Simulation summary

Crystal	Symmetry	System	Functional	Remark	Result	experimental value
hexagonal Ti8Ni9Ge2	P-6m2, No. 187	-	r2SCAN meta-GGA	-	ΔE_f -0.46 eV/atom	-
orthorhombic S8O	Cmc21, No. 36	-	r2SCAN+D4	-	volume per atom 26.0 Å³/atom	S8O (Pca21): volume = 23.66 Å³/atom (diffraction)
orthorhombic ErPdB4	Pmma, No. 51	-	r2SCAN meta-GGA	4f moments left out	magnetic moment per atom 0.00 μB/atom	-
rhombohedral ordered Ca3Sb1.5As0.5	R-3c, No. 167	-	r2SCAN+rVV10	-	calculated band-gap energy 0.35 eV	-
SrNiH2O	P4/mmm	-	r2SCAN meta-GGA	-	calculated direct band gap 1.64 eV	-
monoclinic Cs2NaLaI6	P21/c, No. 14	-	DFT (PBE)	-	ΔE_f -1.53 eV/atom	-
AgSnSe2	R-3m	-	DFT (PBE)	-	volume per atom 23.6 Å³/atom	-
cubic MnAuSn	F-43m, No. 216	-	r2SCAN meta-GGA	-	rigidity modulus 28 GPa; elastic modulus (E) 76 GPa	-
rhombohedral Cs3TlBr6	R-3c, No. 167	gap: HSE06	the Bethe-Salpeter equation (on r2SCAN's bands)	-	lowest singlet exciton binding energy from the Bethe–Salpeter equation 1.306 eV; energy of the lowest singlet exciton relative to the lowest triplet 175.5 meV	-
orthorhombic Cs2HfO3	Cmcm, No. 63	-	DFT (PBE)	-	calculated direct band gap 3.86 eV	-
orthorhombic La3Sn2Si	Cmcm, No. 63	-	r2SCAN meta-GGA	-	D_calc 6.25 g/cm^3	-
Na2TiGeO5	P4/nmm	-	HSE06 hybrid DFT	-	calculated band-gap energy 5.33 eV	-
monoclinic MnFe2TcO6	Pc, No. 7	transition: Néel	r2SCAN linear response, Monte Carlo	-	linear-response Néel temperature T_N 714 K	-
monoclinic Al3PSe3	Pm, No. 6	-	r2SCAN meta-GGA	-	ΔE_f -0.92 eV/atom	-
BaCl2F8	I422	-	HSE06 hybrid DFT	-	calculated direct band gap 5.58 eV	-
BaZnS2	C2/c	-	r2SCAN meta-GGA	-	ΔE_f -1.62 eV/atom	-
monoclinic TaI3Br	Cm, No. 8	-	evGW0 from r2SCAN	-	evGW0 direct band gap 1.92 eV	-
hexagonal Ba3FeN3	P63/m, No. 176	double counting: following, kelvin: 600	PBEsol+DMFT at 600 K	-	magnetic-ion PDOS normalized to the total DOS at the poorer DMFT gap edge (0 when the gap is absent or determined by a wide band) 0.0 %	-
cubic Cs2ZnPdF6	Fm-3m, No. 225	-	r2SCAN+rVV10	-	maximum atomic magnetic moment μ_max 1.41 μ_B; μ_0M 0.00 T; magnetic energy difference ΔE = E_other − E_FM (lowest-energy other order) -21 meV per magnetic atom	-
aragonite-type PbCO3	-	species: CO2	r2SCAN+rVV10	-	decomposition energy per CO2 released 1.18 eV per molecule; mass of CO2 liberated in step 1 per unit mass of starting material 8.2 %	-
MnF	Cmcm	-	r2SCAN+U	-	magnetic moment per atom 0.00 μB/atom	-
tetragonal Tl2SrV4O12	P4/mmm, No. 123	-	r2SCAN+rVV10	-	ΔE_f -2.44 eV/atom	-
tetragonal LiInGe2P4	I-4, No. 82	-	r2SCAN+rVV10	-	ΔE_f -0.27 eV/atom	-
tetragonal Li6CoOF6	I4/mmm, No. 139	-	r2SCAN+U	-	magnetic moment per atom 0.00 μB/atom	-